LaMnP$_{2}$Ru (F222, no. 22) / SevenNet-l3i5 (machine-learned potential) / atomic volume 17.2 Å³ per atom
In$_{3}$SbSe$_{6}$ (P2$_{1}$/m, no. 11) / r2SCAN / formation energy -0.56 eV per atom
cubic ScPb2TaO6 (Fm-3m), at 12 GPa / MVS / effective mass of electrons 0.27 m_0
Ni$_{7}$Pd$_{2}$ (P$\bar{6}$2m, no. 189) / PBEsol / softest optical mode frequency at q = 0 (negative if unstable) 36.53 cm^-1
Mo2O2ICl7 (P1), -1.5% biaxial strain in the (100) plane / rev-vdW-DF2 / energy difference ΔE with respect to the unstrained lattice 2.241 meV/atom / ⟨σ$_{∥}$⟩ (tension positive) -0.851 GPa
BaCuFeLuO$_{5}$ (P4mm, no. 99), under uniaxial strain of +1.5% in the [110] direction / PBEsol (remark: not the ground state) / atomic volume 12.3 Å³ per atom; vs expt.: unstrained BaCuFeLuO5 (P4mm): volume = 12.58 Å³/atom (diffraction)
Cd2HgSSe2 (Cmc21) / r2SCAN / computed smallest direct gap 0.654 eV
Ru2NiCu5 (C2/m), at 20 GPa / r2SCAN / distance from Ni to its farthest first-shell neighbor 2.897 angstrom / ΔV/V -7.819 %
Cd$_{2}$PbSSe$_{2}$ (Imm2, no. 44) / TPSS / atomic volume 31.8 Å³ per atom
BaPtZn$_{3}$ (Pm$\bar{3}$m, no. 221) / MACE-MPA-0 (machine-learned potential) / bulk modulus 63 GPa
AgCu$_{3}$Zn$_{4}$ (P4/mmm, no. 123) / PET-OMat-S (machine-learned potential) / elastic stiffness c44 66.19 GPa / Poisson's ratio (Voigt–Reuss–Hill average) 0.380 / longitudinal sound velocity v$_{l}$ (polycrystalline) 4.086 km s⁻¹ / polycrystalline shear wave velocity 1.801 km s⁻¹ / θ$_{D}$^el 252.4 K
SbSc$_{2}$Se (R$\bar{3}$m, no. 166), fixed Sc$_{2}$SbTe cell / HSE06 / density of states N(E) averaged over approximately E$_{F}$ ± 0.2 eV 0.439 states/eV per atom / avg. Fermi velocity v$_{F}$ 5.583 10⁵ m/s
AlGa$_{3}$O$_{14}$Sn$_{4}$ (P1, no. 1) / TASK / computed energy gap 3.29 eV
CoPdNi (Imm2), +0.8% biaxial strain in the (001) plane / MACE-MPA-0 (machine-learned potential) / atomic volume 12.7 Å³ per atom
Hg$_{2}$SSe$_{3}$Zn$_{2}$ (R3m, no. 160) / r2SCAN / D$_{calc}$ 6.604 g/cc / ⟨d$_{NN}$⟩ 2.487 angstrom / lattice constant a 4.116 angstrom / length of lattice vector c 41.18 angstrom / average distance from the Zn site to its 4 nearest neighbors 2.456 angstrom
O$_{6}$Si$_{2}$Sn (C222, no. 21), under 5 GPa pressure / r2SCAN0 / computed smallest direct gap 6.405 eV
Hf2GeSiO8 (I-4), +1.5% biaxial strain in the (001) plane / SevenNet-0 (machine-learned potential) / atomic volume 10.4 Å³ per atom
AgAlF$_{6}$ (R$\bar{3}$, no. 148), under uniaxial strain of -1% in the [0001] direction / PBEsol / atomic volume 11.9 Å³ per atom
TaCoPtAl (F-43m) / MACE-MPA-0 (machine-learned potential) / elastic stiffness c11 172.0 GPa / elastic stiffness c12 252.8 GPa / elastic stiffness c44 20.94 GPa
super-tetragonal BiFeO$_{3}$, under uniaxial strain of +1.5% in the [100] direction / r2SCAN+rVV10 / atomic volume 13.0 Å³ per atom; vs expt.: unstrained BiFeO3 (R3c): volume = 12.47 Å³/atom (295 K, diffraction)
AsB$_{3}$InP$_{3}$ (Cm, no. 8) / PET-OMat-S (machine-learned potential) / atomic volume 15.6 Å³ per atom
FeIr$_{4}$Mg$_{3}$ (P4/mmm, no. 123) / PBEsol / atomic volume 14.1 Å³ per atom
Pt2ZnGe2 (P-3m1) / HSE06 / atomic volume 16.8 Å³ per atom
O (I4/mmm), at 2 GPa / r2SCAN+D3(BJ) / density of states N(E) averaged over approximately E$_{F}$ ± 0.2 eV 0.366 states/eV per atom / avg. Fermi velocity v$_{F}$ 5.881 10⁵ m/s
Co$_{8}$MoTi$_{2}$W (P3m1, no. 156) / PBEsol / softest optical mode frequency at q = 0 (negative if unstable) 49.11 cm^-1
MgCdBe2S4 (P3m1) / WC / atomic volume 18.6 Å³ per atom
C$_{2}$N$_{2}$Ti$_{5}$W$_{3}$ (C2, no. 5) / PET-OMat-S (machine-learned potential) / shear modulus (VRH average) 73.30 GPa / isotropic Young's modulus in the Voigt–Reuss–Hill (VRH) scheme 195.7 GPa / Poisson's ratio (Voigt–Reuss–Hill average) 0.335 / longitudinal sound velocity v$_{l}$ (polycrystalline) 5.672 km s⁻¹ / polycrystalline shear wave velocity 2.826 km s⁻¹ / θ$_{D}$^el 404.6 K
BaCuPTe$_{4}$ (I$\bar{4}$, no. 82) / r2SCAN (remark: doubtful) / polycrystalline shear wave velocity 1.290 km s⁻¹
Ag$_{5}$Lu$_{4}$Zr (P4/mmm, no. 123), [001], [110] shear strain component = +5.4% / LDA / density of states N(E) averaged over approximately E$_{F}$ ± 0.2 eV 0.785 states/eV per atom
GeRh$_{8}$ (I4/mmm, no. 139) / r2SCAN (remark: doubtful: it includes the strain energy of another functional's geometry) / formation energy -0.05 eV per atom
C$_{18}$H$_{12}$F$_{4}$ (P$\bar{1}$, no. 2), under uniaxial strain of +2% in the [010] direction / HSE06+D3 / computed smallest direct gap 2.334 eV / energy difference ΔE with respect to the unstrained lattice -0.158 meV/atom / axial stress under uniaxial loading (tensile positive) 0.071 GPa
Al$_{2}$Te$_{3}$ (Imm2, no. 44) / GLLB-SC / harmonic average of the effective mass of holes over crystal directions 0.728 m_0